crystal & space group & case & theory & remark & result & experimental value \\
\hline
PtNiSi & F$\bar{4}$3m, no. 216 & - & PBE & without LO-TO splitting & top zone-centre optical mode 268 1/cm & - \\
rhombohedral KNbO$_{3}$ & R3m, no. 160 & - & PBEsol & - & formation enthalpy -2.62 eV per atom & KNbO3 (orthorhombic perovskite, Amm2): formation enthalpy -1336 kJ/mol (powder, 298 K, oxide melt solution calorimetry with thermochemical cycle) \\
hexagonal diamond Sn & - & - & GFN1-xTB (tight binding) & - & elastic modulus C$_{44}$ 17.74 GPa & - \\
NaBaZrBiO$_{6}$ & P4/nmm, no. 129 & - & PBE & - & density 6.192 g/cm3; mean distance to the closest neighbouring atom 2.256 Å; cell length a 5.945 Å; lattice parameter c 8.446 Å & - \\
Cd2InVO6 & C2/m & +2% uniaxial strain along [001] & MACE-MPA-0 (machine-learned potential) & - & average volume per atom 12.2 A^3/atom & - \\
MnGaSe$_{2}$I & P2/m, no. 10 & - & MACE-MPA-0 (machine-learned potential) & not the ground state & average volume per atom 27.5 A^3/atom & - \\
GePt$_{3}$S$_{4}$ & Pmmm, no. 47 & - & PET-OMAD-S (machine-learned potential) & - & isotropic shear modulus μ (Hill approximation) 19.28 GPa; Hill-averaged Young's modulus 53.77 GPa & - \\
ψ-Au$_{3}$In$_{2}$ & - & under biaxial strain of +1.2% in the (0001) plane & PET-MAD-S 1.6 (machine-learned potential) & - & strain energy per atom 2.237 meV per atom; half-trace of the in-plane stress tensor (compression negative) 1.421 GPa & - \\
B3 HfN & - & - & SevenNet-l3i5 (machine-learned potential) & without LO-TO splitting & top zone-centre optical mode 391 1/cm & - \\
Sn$_{2}$NBr & - & sheet, uniaxial ΔL/L$_{0}$ = +0.8% along the in-plane direction orthogonal to a shortest lattice vector & PBE & - & electron affinity χ 4.74 eV & - \\
Ge2Si & Imma & +0.75% shear strain between [001] and [100] & r2SCAN & - & conduction-band effective mass 0.22 m_e & - \\
Ge$_{2}$Ta$_{2}$O$_{7}$ & Fd$\bar{3}$m, no. 227 & - & PBE & doubtful & m$_{h}$* (harmonic average over directions) 2.471 m_e & - \\
Ti$_{2}$ZrWSi$_{4}$ & Pm, no. 6 & - & PET-OMat-S (machine-learned potential) & - & formation enthalpy -0.59 eV per atom & - \\
GeSi$_{2}$C$_{3}$ & P6$_{3}$mc, no. 186 & - & GLLB-SC & - & calculated band gap E$_{g}$ 2.98 eV & - \\
GaS & - & sheet, +0.5% uniaxial strain in its plane, at right angles to a shortest lattice vector & PW91 & - & calculated direct gap E$_{g}$,dir 2.356 eV & - \\
TiHfCN & Cm, no. 8 & uniaxial [010] strain of +1.5% & PBEsol & - & average volume per atom 10.8 A^3/atom & - \\
NaCO2 & P21/c & +0.5% uniaxial strain along [010] & WC & - & average volume per atom 11.9 A^3/atom & unstrained NaCO2 (P21/c): volume 11.92 Å³/atom (295 K, diffraction) \\
Mo$_{2}$Ru$_{3}$Co & Cm, no. 8 & - & PBE & - & calculated band gap E$_{g}$ 0.00 eV & - \\
RbNaPb$_{2}$Cl$_{6}$ & P4/mmm, no. 123 & pressurized to 3 GPa & LDA & - & m$_{h}$* (harmonic average over directions) 0.135 m_e & - \\
PtNi$_{3}$Ga$_{4}$ & Cmmm, no. 65 & - & SevenNet-0 (machine-learned potential) & doubtful: it relaxed to a cell whose proportions differ from the given one's by over 8% & average volume per atom 13.2 A^3/atom & - \\
TaCuAl$_{2}$ & I4/mmm, no. 139 & fixed TaTiAl$_{2}$ cell & PBE & - & calculated band gap E$_{g}$ 0.00 eV & - \\
W$_{2}$MoO$_{9}$ & P$\bar{3}$m1, no. 164 & uniaxial ε_[0001] = +3%, ε$_{⊥}$ = 0 & r2SCAN & doubtful & strain energy per atom 12.25 meV per atom & - \\
InScN$_{2}$ & C2/m, no. 12 & - & PET-OMat-S (machine-learned potential) & - & formation enthalpy -0.81 eV per atom & - \\
Ta$_{2}$VMoC$_{2}$ & P3m1, no. 156 & - & PET-OMAD-S (machine-learned potential) & - & lowest optical phonon frequency at Γ (imaginary shown as negative) 56.30 1/cm & - \\
delta2-MoN & - & under biaxial strain of +0.5% in the (0001) plane & PBE & - & density of states within about 0.2 eV of the Fermi energy 0.487 states/eV per atom; mean Fermi speed 6.807 10⁵ m/s; strain energy per atom 0.895 meV per atom; half-trace of the in-plane stress tensor (compression negative) 3.181 GPa & - \\
WMoCuAl5 & P4/mmm & +1.6% biaxial strain in the (001) plane & revTPSS & doubtful & density of states within about 0.2 eV of the Fermi energy 0.129 states/eV per atom & - \\
Na4PNF2 & P3m1 & - & PBE & - & average volume per atom 17.0 A^3/atom & - \\
InAlGe & P6$_{3}$/mmc, no. 194 & pressurized to 8 GPa & r2SCAN & - & calculated band gap E$_{g}$ 0.00 eV & - \\
AuInBr$_{4}$ & C2/m, no. 12 & - & PET-OMat-S+D3(BJ) (machine-learned potential) & without LO-TO splitting & top zone-centre optical mode 183 1/cm & - \\
TiTa$_{2}$V$_{5}$C$_{4}$ & P3m1, no. 156 & under biaxial strain of -3% in the (0001) plane & MACE-MPA-0 (machine-learned potential) & - & strain energy per atom 29.20 meV per atom; half-trace of the in-plane stress tensor (compression negative) -13.69 GPa & - \\
NbPtS$_{2}$Se$_{2}$ & P2/m, no. 10 & - & PBE+D3(BJ) & - & density 6.926 g/cm3; mean distance to the closest neighbouring atom 2.474 Å; cell length a 5.634 Å; b-axis length 3.541 Å; lattice parameter c 6.138 Å; ∠(a, c) of the conventional cell 92.98 ° & - \\
GaBN2 & Aem2 & - & r2SCAN+rVV10 & - & conduction-band effective mass 0.51 m_e & - \\